Calculated properties

Task: estimate the r2SCANh, of the electrons alone, at long wavelengths result for InPaO$_3$ (Pm$\bar{3}$m, #221).
Answer: refractive index anisotropy (Δn) 0.000 and index of refraction 2.424

Q: What does hybrid DFT (HSE06) give for ZnInSbTe (R3m, #160)?
A: The calculated bandgap is 1.03 eV.

Task: estimate the r2SCAN with the gap of HSE06, with independent particles result for Li$_3$Ba$_2$AgTe$_4$ (Pmc2$_1$, #26).
Answer: imaginary part of the film's refractive index at 532 nm 0.00 and refractive index n of the film at 532 nm 2.77

Q: What does r2SCAN+rVV10 give for a Cu$_2$Be$_{13}$Te$_{14}$(101) slab (Pm, #6) (remark: may be polar)?
A: The surface energy γ is 0.58 J/m^2.

Task: estimate the r2SCAN+DMFT at 600 K with no U on the anions, paramagnetic, from the conductivity under 0.5 eV result for CuMn$_2$Te$_3$ (Imm2, #44) (double counting: following, bands: r2scan, kelvin: 600, wavelength: 5000).
Answer: ħω_p (DMFT, σ(ω) integrated from 0 to 0.5 eV) 2.59 eV

Task: estimate the r2SCAN+rVV10 result for Ti$_2$Ta (P6/mmm, #191).
Answer: largest atomic magnetic moment 0.72 Bohr magnetons, saturation magnetic polarisation J$_s$ 0.00 T, Fermi-level spin polarization magnitude 0.00 % and min(E$_{non}$-FM) − E$_{FM}$ -30.2 meV per magnetic atom

Task: estimate the Boltzmann equation in r2SCAN result for Sn$_2$Ge (P4$_2$/ncm, #138) (temperature: 300).
Answer: r2SCAN BTE lattice thermal conductivity at 300 K, averaged over x, y and z 14.80 W/m·K, lowest principal lattice thermal conductivity at 300 K from the phonon Boltzmann equation with r2SCAN force constants 13.09 W/m·K, κ$_{ph}$ anisotropy ratio (max/min, 300 K, r2SCAN-BTE) 1.20, ⟨Γ/ω⟩ (phonon BTE, r2SCAN, 300 K) 0.71 % and coherence fraction κ$_C$/(κ$_P$ + κ$_C$) at 300 K from r2SCAN BTE calculations 0.64 %

Task: estimate the r2SCAN+D4 result for a HgS(011) slab (Pnma, #62).
Answer: surface energy γ 0.31 J/m^2

Q: What does hybrid DFT (HSE06) give for ordered Sr$_{0.5}$Ca$_{0.5}$S (R$\bar{3}$m, #166)?
A: The volume per atom is 25.3 Å³/atom.

Q: What does Boltzmann equation in PET-MAD, on a structure that the potential relaxed and DFT didn't give for SrThAs$_2$ (R$\bar{3}$m, #166) (temperature: 300, grain: 50)?
A: The ratio of coherences' conductivity κ$_C$ to total lattice thermal conductivity at 300 K (Boltzmann equation, machine-learned force field) is 0.82 %, the MLIP-BTE ratio of four-phonon to total scattering for heat-conducting modes at T = 300 K is 9.4 %, the cutoff MFP giving half of the total lattice thermal conductivity at 300 K by the BTE with a machine-learned force field is 24.7 nm, the 300 K lattice thermal conductivity (LTC) along a from the Peierls–Boltzmann equation using a machine-learned potential is 5.60 W/m·K, the κ$_{lat}$ along the b axis at 300 K from the phonon Boltzmann equation with a machine-learned potential is 5.60 W/m·K and the c-axis lattice thermal conductivity at 300 K from the Boltzmann transport equation with a machine-learned potential is 3.07 W/m·K.

Task: estimate the anisotropic Eliashberg theory in r2SCAN result for ErGa3 (Pm-3m).
Answer: anisotropic Eliashberg T$_c$ (r2SCAN) 3.3 K

Q: What does a Pourbaix diagram (r2SCAN, with tabulated energies of ions and oxides) give for NaLaPt$_2$O$_6$ (Pmn2$_1$, #31) (pH: 7)?
A: The thermodynamic driving force for aqueous decomposition at pH 7 and a potential of 1.23 V is 0.22 eV per atom, the fraction of non-O, non-H atoms dissolved or released as gas at pH 7 and 1.23 V is 50 % and the volume of oxygen-bearing solid decomposition products relative to the original volume at 1.23 V and pH 7 is 0.5.